Formula, Symmetry, System, experiment, Method, Remark, Result
InAlO3, #194, -, -, r2SCAN, -, volume 10.9 Å³ per atom
AgNaBr2, #166, -, -, PBEsol, -, static dielectric constant 9.3
Cr2SiP4, #62, -, -, PBE, -, lattice constant a 16.22 Å; lattice constant b 3.080 Å; lattice constant c 7.455 Å
K2Na2OI2, I4/mmm, +5.4% shear strain between [100] and [001], -, r2SCAN, -, mean distance to the nearest neighbour 2.599 Å; shortest distance from Na to its first shell of neighbours 2.220 Å; longest distance from Na to its first shell of neighbours 2.220 Å
Mg4Zn3O7, #166, -, -, MACE-MPA-0 (machine-learned potential), -, elastic constant C44 64.00 GPa; Poisson's ratio (Hill average) 0.286; longitudinal speed of sound in a polycrystal 7.391 km/s; transverse speed of sound in a polycrystal 4.047 km/s; elastic Debye temperature 626.2 K
B4 magnesium oxide, -, (11-20)-plane biaxial strain: +3%, "unstrained MgO (rock salt, Fm-3m): band gap = 7.83 eV", PBE, -, calculated smallest direct gap 3.311 eV
Cd3Zn3S5Se, P3m1, -, -, PET-OMat-S (machine-learned potential), -, formation energy -0.69 eV per atom
ordered CdS0.5Se0.25Te0.25, #156, -, -, SCAN, doubtful: the gap is so narrow that the bands may be inverted, hole mass (harmonic mean over directions) 0.217 m_e
MnZnS2, #8, (010)-plane biaxial strain: +2%, -, PBEsol, -, calculated band gap 1.02 eV
Na2LiS3, #38, (001)-plane biaxial strain: -1%, -, SevenNet-l3i5 (machine-learned potential), -, volume 20.8 Å³ per atom
ordered Sn0.375Ge0.625, #156, (0001)-plane biaxial strain: +1%, -, vdW-DF-cx, -, calculated band gap 0.00 eV
WNbVSi6, #3, -0.8% uniaxial deformation along [001], -, PBE, -, volume 13.7 Å³ per atom